DFT results

Ca4Ni13C4 (Cmmm)
functional: r²SCAN
nearest-neighbour C–C distance: 1.34 angstrom
Ni–C nearest-neighbor distance: 1.87 angstrom
nearest-neighbour Ni–Ni distance: 2.39 angstrom
Ca–C nearest-neighbor distance: 2.69 angstrom
Ca–Ni nearest-neighbor distance: 2.70 angstrom

C22H16N2O8 (P-1)
functional: r2SCAN+rVV10
atomic volume: 9.3 Å^3/atom
experiment: volume 9.88 Å³/atom (293 K, diffraction)

V5Mn4Fe (P4/mmm)
functional: r²SCAN
imaginary part of the dielectric constant due to interband transitions at 3 eV: 23
imaginary part of the dielectric constant due to interband transitions at 5 eV: 9.4

PbSnAt4 (P2/m), 119Sn Mössbauer spectrum
functional: r2SCAN+rVV10
Sn isomer shift relative to CaSnO₃ or SnO₂: 3.92 mm/s
quadrupole splitting ΔE_Q of Sn: 0.01 mm/s
principal component of the electric field gradient at the tin site: -0.143 ×10²¹ V/m²
asymmetry parameter of the electric field gradient at Sn: 0.62

Rb₂PbO₃ (Cmc2₁)
functional: r²SCAN
E_form: -1.35 eV per atom

PbPaCl₆ (C2/m)
functional: r2SCAN+rVV10
atomic volume: 31.2 Å^3/atom

FrEuBr3 (Cmcm)
functional: r2SCAN+rVV10
electron effective mass along the a axis: 0.36 m_0
electron mass parallel to the b-axis: 0.88 m_0
m_e*[001]: 2.1 m_0

DyRhIn (P6̄2m)
functional: r²SCAN
G-modulus: 32.0 GPa
Young's modulus (Y): 87.4 GPa
Poisson's ratio: 0.37
mass density: 10.1 g/cm3
K: 108 GPa
universal anisotropy index (5G_V/G_R + K_V/K_R − 6): 0.46

C₁₂H₁₂BN₈O₄PbRe (P1̄)
functional: r2SCAN+rVV10
principal component of the electric field gradient at the lead site: -26.9 ×10²¹ V/m²
asymmetry parameter of the electric field gradient at Pb: 0.37
principal component of the electric field gradient at the rhenium site: 9.77 ×10²¹ V/m²
asymmetry parameter of the electric field gradient at Re: 0.86
absolute value of eQV_zz/h at the rhenium nucleus: 459 MHz
maximum rhenium nuclear quadrupole resonance (NQR) frequency: 124 MHz

BaSr₅Te₆ (C2/m)
functional: r2SCAN+rVV10
conduction-band density-of-states effective mass: 0.92 m_0
effective DOS N_c (T = 300 K): 2.2e+19 cm⁻³
ΔE to next CB: 0.42 eV
effective mass of a hole (m*_h): 0.67 m_0
DOS effective mass m*_DOS (holes): 1.3 m_0
VB effective density of states at 300 K: 3.6e+19 cm⁻³

C₂H₈Br₂Si₂ (Pbca)
functional: r2SCAN+rVV10
atomic volume: 13.7 Å^3/atom
experiment: volume 14.41 Å³/atom (195 K, diffraction)

Hf₄Ta₂Ga₃C₃ (C2/c)
functional: r²SCAN
N(E_F) with SOC: 0.29 per eV per atom

Na₆O(PO₄)Cl (F4̄3m)
functional: r²SCAN
P–O nearest-neighbor distance: 1.55 angstrom
Na–O nearest-neighbor distance: 2.21 angstrom
Na–Cl nearest-neighbor distance: 3.30 angstrom

Y₅Pt₂O₁₂ (C2/m)
functional: r²SCAN
total magnetic moment per atom: 0.05 μB per atom

BaCaZnTe₃ (Cmcm)
functional: r2SCAN+rVV10
E_form: -1.51 eV per atom

Sc₅Au₂Sb (I4/mcm)
functional: r²SCAN
spectral reflectance R(λ) at 450 nm: 35 %
spectral reflectance R(λ) at 550 nm: 45 %
spectral reflectance R(λ) at 633 nm: 51 %
spectral reflectance R(λ) at 650 nm: 51 %

BaPd2Sb2 (I4/mmm), 121Sb Mössbauer spectrum
functional: r2SCAN+rVV10
Sb isomer shift δ (vs. InSb): 0.55 mm/s
antimony nuclear quadrupole coupling e²Qq: -9.45 mm/s
principal component of the electric field gradient at the antimony site: 21.5 ×10²¹ V/m²
asymmetry parameter of the electric field gradient at Sb: 0.00

MgMoB₄ (Immm)
functional: r²SCAN
ρλ along the worst axis: 33.3 ×10⁻¹⁶ Ω m²

BaCaP₄O₁₂ (P2₁/c)
functional: r²SCAN
compression modulus: 42 GPa

Hf₆P₂N (C2/m)
functional: r²SCAN
perceptual lightness L*: 76
CIELAB a*: -1
b* value: 0.00
C* value in CIELAB color space: 1

Cu2MgSi4O12 (P-1)
functional: r²SCAN
Cu 3d electron count per atom (filled states): 9.0
occupied Cu 3d band center relative to the valence band maximum: -2.57 eV
Si 3p electron count per atom (filled states): 0.9
occupied Si 3p band center relative to the valence band maximum: -4.63 eV
O 2p electron count per atom (filled states): 5.1
occupied O 2p band center relative to the valence band maximum: -2.87 eV

Hf₂NbMo₃ (R3̄m)
functional: r²SCAN
compression modulus: 192 GPa

NaSrScF₆ (P3̄1c)
functional: r²SCAN
principal component of the electric field gradient at the sodium site: 0.47 ×10²¹ V/m²
asymmetry parameter of the electric field gradient at Na: 0.00
absolute value of eQV_zz/h at the sodium nucleus: 1.18 MHz
maximum sodium nuclear quadrupole resonance (NQR) frequency: 0.591 MHz
principal component of the electric field gradient at the strontium site: -0.089 ×10²¹ V/m²
asymmetry parameter of the electric field gradient at Sr: 0.00

Pb4VO5(BO3) (P21/c)
functional: r²SCAN
E_form: -1.90 eV per atom